| Formula | Symmetry | System | measured | Functional | V/N [Å3/atom] |
|---|---|---|---|---|---|
| Sn2Ge2STe2Se | Pm | - | - | r2SCAN+rVV10 | 27.4 |
| monoclinic AgCdBi | C2/m, No. 12 | - | - | PBEsol | 24.3 |
| CaMgAgY | F-43m | +2.4% uniaxial strain along [110] | - | PBEsol | 25.5 |
| orthorhombic Ta3GaB3 | Imm2, No. 44 | - | - | PBEsol | 12.0 |
| orthorhombic Sc4InAlN6 | Amm2, No. 38 | - | - | TM | 11.2 |
| As4S5 | P21/m | - | volume = 25.17 Å³/atom (diffraction) | rVV10 | 25.5 |
| Se4O9 | R-3 | -3% biaxial strain in the (0001) plane | - | LDA | 11.4 |
| orthorhombic BaCdAu2Zn | F222, No. 22 | - | - | PBEsol | 23.5 |
| rhombohedral La3FeBi | R3m, No. 160 | (0001) plane strained biaxially by -2% | - | HSE06 | 28.4 |
| Na2Bi2O2SSe | P4mm | +1.5% uniaxial strain along [001] | - | r2SCAN+D4 | 19.1 |
| trigonal GeSi5C6 | P31m, No. 157 | - | - | r2SCAN | 10.6 |
| half-Heusler ScPtBi | - | - | - | PBEsol | 22.3 |
| arsenopyrite-type RuSbS | - | - | - | LDA | 17.7 |
| trigonal CuInSe2 | P3m1, No. 156 | - | CuInSe2 (I-42d): volume = 24.29 Å³/atom (diffraction) | r2SCAN | 24.6 |
| tetragonal TaAgPtZn | I-4m2, No. 119 | - | - | PBEsol | 15.6 |
| Zr2Fe2Al | Immm | +3% uniaxial strain along [100] | - | r2SCAN | 16.3 |
| WMoRu2 | Pmmm | - | - | optB88-vdW | 15.0 |
| rhombohedral Na2SrPbBr6 | R3, No. 146 | - | - | PBEsol | 32.9 |
| TiVWCo | Imm2 | - | - | r2SCAN | 13.6 |
| tetragonal RbAgCdTe2 | I-4m2, No. 119 | - | - | HSE06 | 33.1 |
| orthorhombic ScHfIr2 | Cmmm, No. 65 | - | - | rev-vdW-DF2 | 16.9 |
| tetragonal Ba3AlO5 | I4/mcm, No. 140 | - | - | PBEsol | 16.4 |
| BeGaAlSe4 | I-4 | +0.8% biaxial strain in the (001) plane | - | HSE06 | 22.7 |
| cubic Ni2Sn | Fd-3m, No. 227 | - | - | SevenNet-l3i5 (machine-learned potential) | 14.2 |